DFT results

According to r2SCAN+D3(BJ), C$_{18}$H$_{12}$Br$_{4}$ [P$\bar{1}$] (P = 8 GPa) (remark: without LO-TO splitting) has a highest zone-center phonon frequency of 3271 cm-1.
According to SevenNet-0 (machine-learned potential), Ba$_{4}$Cu$_{2}$S$_{5}$O [C2/m] (remark: without LO-TO splitting) has a highest zone-center phonon frequency of 314 cm-1.
At the GGA-PBEsol level, Ag$_{2}$Zn$_{2}$F$_{7}$ [C2/m] (remark: without LO-TO splitting) shows a highest zone-center phonon frequency of 528 cm-1.
According to SevenNet-0 (machine-learned potential), NaEuAg2Cu2Ge4 [C222] (remark: without LO-TO splitting) has a highest zone-center phonon frequency of 225 cm-1.
According to DFT-LDA, RhNi$_{7}$ [Fm$\bar{3}$m] (remark: without LO-TO splitting) has a highest zone-center phonon frequency of 328 cm-1.
At the GGA-PBEsol level, Hf$_{2}$TiN [Cmmm] (remark: without LO-TO splitting) shows a highest zone-center phonon frequency of 675 cm-1.
At the GGA-PBEsol level, B$_{4}$P$_{3}$As [R3m] (remark: without LO-TO splitting) shows a highest zone-center phonon frequency of 800 cm-1.
At the GGA-PBEsol level, La$_{3}$Pd$_{4}$Ga$_{4}$ [Immm] (remark: without LO-TO splitting) shows a highest zone-center phonon frequency of 215 cm-1.
At the DFT-LDA level, CClN [Imm2] (remark: without LO-TO splitting) shows a highest zone-center phonon frequency of 2237 cm-1. In experiments on CClN (Pmmn), the highest zone-centre phonon is 2210 cm⁻¹ (polycrystal, 78 K, Raman).
At the CHGNet 0.3.0 (machine-learned potential) level, NaMn$_{3}$O$_{6}$ [C2/m] (remark: without LO-TO splitting) shows a highest zone-center phonon frequency of 701 cm-1.
At the MACE-MPA-0 (machine-learned potential) level, Y$_{2}$Ni$_{3}$MnGe$_{4}$ [P$\bar{4}$m2] (remark: without LO-TO splitting) shows a highest zone-center phonon frequency of 252 cm-1.
According to PET-MAD-S 1.6 (machine-learned potential), MoWO$_{6}$ [P4mm] ((001) plane strained biaxially by -2%) (remark: without LO-TO splitting) has a highest zone-center phonon frequency of 1060 cm-1.
At the HSE12 level, La2RhPdB2N2 [P-4m2] (remark: without LO-TO splitting) shows a highest zone-center phonon frequency of 1063 cm-1.
At the SevenNet-l3i5 (machine-learned potential) level, Li$_{3}$YAs$_{2}$ [P$\bar{3}$m1] (remark: without LO-TO splitting) shows a highest zone-center phonon frequency of 388 cm-1.
According to SevenNet-l3i5 (machine-learned potential), Sr$_{2}$NaAuO$_{4}$ [P4/mmm] (remark: without LO-TO splitting) has a highest zone-center phonon frequency of 595 cm-1.
According to PET-OMat-S (machine-learned potential), MgZnGa [P6$_{3}$/mmc] (remark: without LO-TO splitting) has a highest zone-center phonon frequency of 249 cm-1.
According to SevenNet-0 (machine-learned potential), Sc$_{4}$SeO$_{2}$ [R$\bar{3}$m] (remark: doubtful: it relaxed to a cell whose proportions differ from the given one's by over 8%; without LO-TO splitting) has a highest zone-center phonon frequency of 401 cm-1.
According to rVV10, C$_{5}$H$_{5}$NO$_{3}$S [P2$_{1}$/c] (P = 6 GPa) (remark: without LO-TO splitting) has a highest zone-center phonon frequency of 3246 cm-1.
At the PET-OMat-S (machine-learned potential) level, Ti4PdCu [Cmmm] (remark: without LO-TO splitting) shows a highest zone-center phonon frequency of 296 cm-1.
According to EAM (force field), Co5Ni3Pt2 [Amm2] (remark: without LO-TO splitting) has a highest zone-center phonon frequency of 304 cm-1.
At the GGA-PBEsol level, Sr$_{2}$GaTaO$_{6}$ (strontium gallium tantalate) [I4/m] (remark: without LO-TO splitting) shows a highest zone-center phonon frequency of 836 cm-1.
At the GGA-PBEsol level, InLaS$_{2}$ [R$\bar{3}$m] (remark: without LO-TO splitting) shows a highest zone-center phonon frequency of 303 cm-1.
At the r²SCAN level, Sc$_{3}$In$_{2}$N$_{5}$ [Immm] (biaxially strained by +3% in the (100) plane, cell otherwise fixed) (remark: without LO-TO splitting) shows a highest zone-center phonon frequency of 578 cm-1.
According to PET-OMAD-S (machine-learned potential), In$_{3}$Al$_{5}$P$_{6}$As$_{2}$ [R3m] (remark: without LO-TO splitting) has a highest zone-center phonon frequency of 440 cm-1.
At the EAM (force field) level, Fe5Co2Ni5 [C2/m] (remark: without LO-TO splitting) shows a highest zone-center phonon frequency of 305 cm-1.
At the GGA-PBEsol level, BaSiH$_{6}$ [Fm$\bar{3}$m] (remark: without LO-TO splitting) shows a highest zone-center phonon frequency of 1972 cm-1.
At the PET-OMAD-S (machine-learned potential) level, La$_{3}$Au$_{2}$ [P4/mbm] (remark: without LO-TO splitting) shows a highest zone-center phonon frequency of 104 cm-1.
At the MACE-MPA-0 (machine-learned potential) level, Pt3PbSb2 [Cmcm] (remark: without LO-TO splitting) shows a highest zone-center phonon frequency of 170 cm-1.
According to GGA-PBEsol, BeCdHgS3 [Cm] (remark: without LO-TO splitting) has a highest zone-center phonon frequency of 546 cm-1.
According to MACE-MPA-0 (machine-learned potential), Mg$_{5}$Zr$_{3}$ [I4/mmm] (remark: without LO-TO splitting) has a highest zone-center phonon frequency of 240 cm-1.
At the PET-MAD-S 1.6 (machine-learned potential) level, Hf$_{6}$CO$_{2}$ [P$\bar{3}$1m] (remark: without LO-TO splitting) shows a highest zone-center phonon frequency of 588 cm-1.
At the GGA-PBEsol level, MnCo [Pm$\bar{3}$m] (remark: without LO-TO splitting) shows a highest zone-center phonon frequency of 274 cm-1.